DFT results

When Cu4 Ir1 Ni3 [Cmm2] is calculated with HSE06 (remark: doubtful), the average volume per atom is 12.2 Å³/atom.

When Ag2 As2 Ca1 Li2 [R-3m] (+0.75% [0001] uniaxial strain) is calculated with PBEsol, the average volume per atom is 18.3 Å³/atom.

We ran HISS on Hf1 Nb1 Sn1 Ti1 [P4mm] and found that its average volume per atom is 19.3 Å³/atom.

We ran PBEsol on pseudobrookite-type Sc2TiO5 (biaxially strained by +1.6% in the (001) plane) and found that its average volume per atom is 12.7 Å³/atom.

We ran HSE06 on strontium metatantalate [P4/mmm] (biaxially strained by -1% in the (001) plane) and found that its average volume per atom is 13.5 Å³/atom. Experiment gives unstrained SrTa2O6 (Pnma) a volume of 13.12 Å³/atom (diffraction).

We ran r2SCAN on IrCu3 [C2/m] and found that its average volume per atom is 12.4 Å³/atom.

We ran r2SCAN on Au4 Ti1 [I4/m] (biaxially strained by +2% in the (001) plane) and found that its average volume per atom is 17.1 Å³/atom.

We ran PBEsol on Cu2InGaS4 [I-42m] (at 1.5 GPa) and found that its average volume per atom is 19.1 Å³/atom.